Computed values

1. ordered In0.4Ga0.2Al0.4As (Cm, #8): HSE06@PBE calculated VBM–CBM gap 1.3 eV
2. CsBrF (I4/mmm), (110) surface, 6.1 Å film: HSE06@PBE electron affinity χ 2.5 eV
3. HfZrSe4 (C2/m), sheet, 2 layers: HSE06@PBE electron affinity χ 4.8 eV
4. ordered MoS0.5Se1.5 (P3m1, #156), neutral missing selenium atom (site 3 of 3), 24-atom cell, from the pure elements: PBE+D3(BJ) defect formation energy 3.1 eV
5. LiMg2Pt (Fm-3m, #225), neutral missing lithium atom, 32-atom cell, from the pure elements: r²SCAN defect formation energy 0.5 eV
6. (010) PbSnS2 surface (Amm2, #38), 6.1 Å film: HSE06@PBE electron affinity χ 3.8 eV
7. (110) rock-salt sodium iodide surface, 4.5 Å film: PBE E_vac − E_VBM 5.8 eV; vs experiment: NaI (Fm-3m): ionisation energy 7.26 eV (photoelectric threshold)
8. CoNiGeSi (Pmn21, #31): PBE E_f -0.4 eV per atom
9. CoAgAl4 (R-3m, #166), palladium at the cobalt position, 1 in 4: PBE electronic density of states near the Fermi level (within about 0.4 eV) 0.464 states/eV per atom
10. ordered Hf0.5Ti0.5SSe (Pm, #6), neutral missing sulfur atom (next to 2 Hf and 1 Ti), 24-atom cell: r2SCAN+D3(BJ) (remark: doubtful) electronic density of states near the Fermi level (within about 0.4 eV) 0.367 states/eV per atom
11. (10-10) hcp ruthenium surface (P63/mmc, #194), 14.0 Å film: SevenNet-l3i5 (machine-learned potential) E_surf 2.8 J m-2
12. ordered Mg0.4Zn0.6Se0.2Te0.8 (Cm, #8), neutral missing tellurium atom (site 4 of 4), 30-atom cell: PBE+D3(BJ) calculated largest eigenvalue gap in the neighborhood of the Fermi level 0.572 eV, calculated energy separation between the highest filled and lowest empty states 0.572 eV
13. (10-10) Li5Bi surface (R32, #155), 4.5 Å film: PBEsol (remark: doubtful: it includes the strain energy of another functional's geometry) E_surf 0.6 J m-2
14. C54-titanium disilicide: AM05 (remark: doubtful: it includes the strain energy of another functional's geometry) E_f -0.7 eV per atom; vs experiment: formation enthalpy -171 kJ/mol (solute-solvent drop calorimetry)
15. (100) AgAl4 surface (C2/m, #12), 4.1 Å film: PBEsol E_surf 1.1 J m-2
16. (110) B2 nickel monoaluminide surface, 12.3 Å film: PBE E_surf 1.6 J m-2